| formula | space group | case | method | remark | result | expt. |
|---|---|---|---|---|---|---|
| TiTaVAl5 | P4/mmm | - | r2SCAN+SOC | - | mean atomic volume 15.5 Å^3/atom | - |
| C15 LaNi2 | Fd-3m | - | DFT (r2SCAN) | - | mean density of states in a window of roughly ±0.2 eV centred on EF 0.557 states/eV per atom | - |
| tetragonal ordered Zr₀.₅Ti₀.₅O₂ | I4₁/amd | - | PET-OMAD-S (machine-learned potential) | - | mean atomic volume 12.2 Å^3/atom | - |
| cubic Ca1 Pb3 | Pm3̄m | - | DFT (r2SCAN) | doubtful | mean density of states in a window of roughly ±0.4 eV centred on EF 0.461 states/eV per atom | - |
| IrO2 | P42/mnm | +0.8% biaxial strain in the (001) plane | PW91 | - | mean density of states in a window of roughly ±0.2 eV centred on EF 0.486 states/eV per atom | - |
| AlB2-type MgB2 | P6/mmm | +0.8% uniaxial strain along [0001] | DFT-PBE | - | mean density of states in a window of roughly ±0.2 eV centred on EF 0.235 states/eV per atom; ⟨vF⟩ 8.321 10⁵ m/s; direction-averaged Drude plasma frequency 7.004 eV; Drude plasma frequency for light polarized in the basal plane 7.196 eV; unscreened plasma frequency along c 6.602 eV; direction-averaged resistivity scaling figure of merit (ρ0λ) 9.142 10⁻¹⁶ Ω m² | MgB2 (P6/mmm): plasma energy = 6.3 eV (roughly, along c, from the spectral weight below 1.7 eV, at room temperature, by ellipsometry and reflectivity, on a single crystal); unstrained MgB2 (P6/mmm): plasma energy = 6.3 eV (in the basal plane, 295 K, ellipsometry and reflectivity) |
| hexagonal C2 Nb1 V1 | P6̄m2 | - | PET-OMat-S (machine-learned potential) | - | minimum optical phonon frequency ω_min at the Γ point (imaginary modes negative) 247.1 cm⁻¹ | - |
| Ir | - | biaxially strained by -1.5% in the (001) plane | DFT-PBE | - | mean density of states in a window of roughly ±0.2 eV centred on EF 0.868 states/eV per atom; ⟨vF⟩ 8.248 10⁵ m/s; direction-averaged Drude plasma frequency 10.97 eV; Drude plasma frequency for light polarized in the basal plane 10.88 eV; unscreened plasma frequency along c 11.14 eV; direction-averaged resistivity scaling figure of merit (ρ0λ) 3.608 10⁻¹⁶ Ω m² | Ir (Fm-3m): product of resistivity and mean free path = 3.8 10⁻¹⁶ Ω m² (film, 295 K, by Fuchs' model, Fuchs-Sondheimer fit of resistivity against thickness) |